{"formula": "AgAlS2", "sg": "No. 156", "case": "substitutional Sc on the Al site, substituted fraction x = 1/9", "observed": "undoped AgAlS2 (chalcopyrite, I-42d): band gap 3.13 eV", "xc": "B3LYP", "calculated width of the largest electronic gap close to E_F [eV]": 3.216, "calculated occupied-unoccupied gap [eV]": 3.216}
{"formula": "CaCH2O3Cl", "sg": "No. 12", "case": "substitutional La on the Ca site, substituted fraction x = 1/4", "xc": "SCAN", "calculated width of the largest electronic gap close to E_F [eV]": 3.238, "calculated occupied-unoccupied gap [eV]": 0.493}
{"formula": "SnTi2O6", "sg": "No. 5", "xc": "r²SCAN", "calculated width of the largest electronic gap close to E_F [eV]": 4.216, "calculated occupied-unoccupied gap [eV]": 4.216}
{"formula": "Ga2AlN3", "sg": "No. 8", "case": "substitutional P on the N site (site 3 of 6), substituted fraction x = 1/18", "observed": "Ga2AlN3 (alloy, P63mc): band gap 4.09 eV (film, photoluminescence peak)", "xc": "HSE06@PBE", "calculated width of the largest electronic gap close to E_F [eV]": 2.997, "calculated occupied-unoccupied gap [eV]": 2.997}
{"formula": "α-quartz SiO2", "case": "neutral O-site vacancy, cell size N_atoms = 27", "observed": "undoped SiO2 (quartz, P3121): band gap 9.0 eV (approximate)", "xc": "HSE06@PBE", "calculated width of the largest electronic gap close to E_F [eV]": 6.847, "calculated occupied-unoccupied gap [eV]": 6.847}
{"formula": "Ga3AlO6", "sg": "R3", "case": "neutral Ga-on-Al antisite, 40-atom cell", "observed": "Al0.5Ga1.5O3 (alloy, monoclinic beta, C2/m): band gap 5.15 eV (film, XPS energy loss onset)", "xc": "PBE0@PBE", "calculated width of the largest electronic gap close to E_F [eV]": 5.325, "calculated occupied-unoccupied gap [eV]": 5.325}
{"formula": "AlB4N5", "sg": "R3m", "case": "Si substituting for B (site 2 of 4), 6.25% Si", "xc": "GGA-PBE", "calculated width of the largest electronic gap close to E_F [eV]": 2.499, "calculated occupied-unoccupied gap [eV]": 0.000}
{"formula": "L-SbOF", "sg": "Pnma", "xc": "PBEsol+D3(BJ)", "calculated width of the largest electronic gap close to E_F [eV]": 3.136, "calculated occupied-unoccupied gap [eV]": 3.136}
{"formula": "Hf2PtNiGe2", "sg": "No. 115", "case": "substitutional Au on the Ni site, substituted fraction x = 1/4", "xc": "optB88-vdW", "calculated width of the largest electronic gap close to E_F [eV]": 0.360, "calculated occupied-unoccupied gap [eV]": 0.000}
{"formula": "orthorhombic LaTaO4", "xc": "r²SCAN", "calculated width of the largest electronic gap close to E_F [eV]": 3.852, "calculated occupied-unoccupied gap [eV]": 3.852}
{"formula": "Bi3SbS6", "case": "nanosheet", "xc": "revTPSS", "calculated width of the largest electronic gap close to E_F [eV]": 0.904, "calculated occupied-unoccupied gap [eV]": 0.904}
{"formula": "β-PbF2", "case": "substitutional Si on the Pb site, substituted fraction x = 1/8", "observed": "undoped PbF2 (Fm-3m): band gap 5.84 eV (298 K, reflectance)", "xc": "DFT-LDA", "calculated width of the largest electronic gap close to E_F [eV]": 2.602, "calculated occupied-unoccupied gap [eV]": 2.602}
{"formula": "Sc2TiSiO7", "sg": "No. 8", "xc": "GGA-PBE", "calculated width of the largest electronic gap close to E_F [eV]": 3.980, "calculated occupied-unoccupied gap [eV]": 3.980}
{"formula": "ScGaGeSiO7", "sg": "No. 1", "case": "substitutional B on the Ge site, substituted fraction x = 1/4", "xc": "HSE", "calculated width of the largest electronic gap close to E_F [eV]": 3.367, "calculated occupied-unoccupied gap [eV]": 2.190, "total spin moment m_s of the cell [μB]": 1, "largest local magnetic moment (spin contribution) [μB]": 0.497}
{"formula": "CuPt-ordered In2PAs", "sg": "R3m", "case": "neutral In-on-P antisite, 28-atom cell", "xc": "HSE", "calculated width of the largest electronic gap close to E_F [eV]": 0.532, "calculated occupied-unoccupied gap [eV]": 0.052, "largest local magnetic moment (spin contribution) [μB]": 0.002}
{"formula": "ZrSi2N4", "sg": "No. 6", "xc": "GGA-PBE", "calculated width of the largest electronic gap close to E_F [eV]": 2.135, "calculated occupied-unoccupied gap [eV]": 2.135}
{"formula": "Ga3Sb2As", "sg": "No. 44", "xc": "r²SCAN", "calculated width of the largest electronic gap close to E_F [eV]": 0.333, "calculated occupied-unoccupied gap [eV]": 0.333}
{"formula": "CdZn3O4", "sg": "Cm", "case": "neutral O vacancy (site 8 of 8), 32-atom cell", "observed": "CdZn3O4 (alloy, P63mc): band gap 2.46 eV (film, near-band-edge luminescence)", "xc": "PBE+D3", "calculated width of the largest electronic gap close to E_F [eV]": 0.649, "calculated occupied-unoccupied gap [eV]": 0.649}
{"formula": "CsLuS2", "sg": "P63/mmc", "xc": "HSE", "calculated width of the largest electronic gap close to E_F [eV]": 3.063, "calculated occupied-unoccupied gap [eV]": 3.063}
{"formula": "Na2S", "sg": "No. 62", "case": "substitutional Cd on the Na site (3-fold site), substituted fraction x = 1/16", "xc": "revPBE", "calculated width of the largest electronic gap close to E_F [eV]": 1.251, "calculated occupied-unoccupied gap [eV]": 0.000}
{"formula": "willemite-II Si3N4", "case": "neutral antisite Si on the N sublattice, cell size N_atoms = 28", "observed": "undoped Si3N4 (amorphous): band gap 5.0 eV (298 K)", "xc": "HSE06@PBE", "calculated width of the largest electronic gap close to E_F [eV]": 2.062, "calculated occupied-unoccupied gap [eV]": 1.271, "total spin moment m_s of the cell [μB]": 1, "largest local magnetic moment (spin contribution) [μB]": 0.234}
{"formula": "MgZnSiGeO6", "sg": "No. 146", "case": "neutral antisite Ge on the Mg sublattice, cell size N_atoms = 40", "xc": "revPBE", "calculated width of the largest electronic gap close to E_F [eV]": 1.753, "calculated occupied-unoccupied gap [eV]": 1.753}
{"formula": "Ga3AlAs4", "sg": "P3m1", "case": "neutral Ga-on-Al antisite, 32-atom cell", "observed": "Ga0.75Al0.25As (alloy, F-43m): band gap 1.81 eV (film, 300 K, direct, reflectivity)", "xc": "DFT-LDA", "calculated width of the largest electronic gap close to E_F [eV]": 0.579, "calculated occupied-unoccupied gap [eV]": 0.579}
{"formula": "BAl3As4", "sg": "No. 38", "case": "substitutional Si on the B site, substituted fraction x = 1/4", "xc": "GGA-PBE", "calculated width of the largest electronic gap close to E_F [eV]": 0.358, "calculated occupied-unoccupied gap [eV]": 0.000}